monoclinic cobalt nickel bismuth sulfide (CoNi₂₄Bi₁₅S₁₆) [Pm] by r2SCAN+rVV10 -> average volume per atom 17.8 Å^3/atom
Re4OsN [P-6m2] by r2SCAN meta-GGA -> average volume per atom 12.9 Å^3/atom
monoclinic barium copper oxide (Ba₂Cu₂O₃) [C2/m] by r2SCAN meta-GGA -> average volume per atom 21.1 Å^3/atom
hexagonal Hf₄SiN₃ [P6₃/mmc] by r2SCAN meta-GGA -> average volume per atom 13.2 Å^3/atom
cubic vanadium manganese iron silicide (VMnFeSi) [F4̄3m] by r2SCAN meta-GGA -> average volume per atom 10.9 Å^3/atom
HfMo15C8 [P1] by r2SCAN meta-GGA -> average volume per atom 12.6 Å^3/atom
Mg2Sn5Se12 [P2/m] by r2SCAN meta-GGA -> average volume per atom 26.7 Å^3/atom
triclinic InAs₃O₉ [P1̄] by r2SCAN meta-GGA -> average volume per atom 16.9 Å^3/atom
orthorhombic ZnGa₂SiN₄ [Pmn2₁] by r2SCAN meta-GGA -> average volume per atom 10.8 Å^3/atom
Ba4GeSiAs8 [I-4] by r2SCAN+rVV10 -> average volume per atom 29.0 Å^3/atom
NiAs-type vanadium monotelluride [P6₃/mmc] by r2SCAN+rVV10 -> average volume per atom 22.5 Å^3/atom; vs experiment: volume 20.61 Å³/atom (diffraction)
monoclinic scandium gallium aluminum oxide (Sc₂Ga₅AlO₁₂) [P2₁] by r2SCAN meta-GGA -> average volume per atom 10.7 Å^3/atom
monoclinic manganese iron silicide (MnFeSi₂) [P2₁] by r2SCAN meta-GGA -> average volume per atom 11.3 Å^3/atom
monoclinic GaSiAsTe₂ [Cc] by HSE06 hybrid DFT -> average volume per atom 28.3 Å^3/atom
NaPrTe2 [R-3m] by r2SCAN+rVV10 -> average volume per atom 33.3 Å^3/atom; vs experiment: NaPrTe2 (Fd-3m): volume 33.19 Å³/atom (diffraction)
hexagonal intermetallic NaPd₇ [P6₃/mmc] by BEEF-vdW -> average volume per atom 16.2 Å^3/atom
monoclinic Zr₄As₂O₁₃ [C2] by r2SCAN meta-GGA -> average volume per atom 14.4 Å^3/atom
monoclinic zirconium tantalum carbide (Zr₂Ta₂C₃) [C2/m] by r2SCAN meta-GGA -> average volume per atom 13.7 Å^3/atom
rhombohedral cesium metaborate [R3̄m] by r2SCAN+rVV10 -> average volume per atom 19.9 Å^3/atom; vs experiment: CsBO2 (R-3c): volume 18.71 Å³/atom (diffraction)
tetragonal intermetallic Co₃Ga₄ [I4̄m2] by r2SCAN meta-GGA -> average volume per atom 12.6 Å^3/atom
CaNiVO5 [P-1] by r2SCAN+U -> average volume per atom 11.8 Å^3/atom
RaBe13 [Fm-3c] by r2SCAN meta-GGA -> average volume per atom 11.1 Å^3/atom
monoclinic gallium arsenate [P2₁/c] by r2SCAN meta-GGA -> average volume per atom 12.0 Å^3/atom; vs experiment: GaAsO4 (P3121): volume 13.63 Å³/atom (293 K, diffraction)
cubic CaSiO3 perovskite [Pm-3m] by r2SCAN meta-GGA -> average volume per atom 9.1 Å^3/atom; vs experiment: CaSiO3 (P-1): volume 13.36 Å³/atom (diffraction)